[self-consistent phonons (a learned potential corrected by r2SCAN, on DFT's structure as the potential relaxed it when warm)] cubic Ag3PO4, temperature: 300: lowest static mode wavenumber in the superlattice at 300 K from SCPH using an r2SCAN-corrected machine-learned force field = -15 cm⁻¹, static frequency of the softest cell-doubling mode at 300 K (SCPH, r2SCAN-corrected potential) = 7 cm⁻¹, static frequency of the lowest-lying zone-centre optic mode at 300 K by SCPH with an interatomic potential corrected to the r2SCAN level = -15 cm⁻¹, static ω of the lowest optical phonon at Γ (if polar, T = 300 K, SCPH, r²SCAN-corrected ML potential) = -15 cm⁻¹, anharmonicity measure σ including zero-point motion at 300 K from SCPH with an r2SCAN-corrected potential = 0.27, volume at 300 K from SCPH with an r2SCAN-corrected machine-learned potential = 13.81 A^3/atom; vs measured: volume 13.68 Å³/atom (diffraction)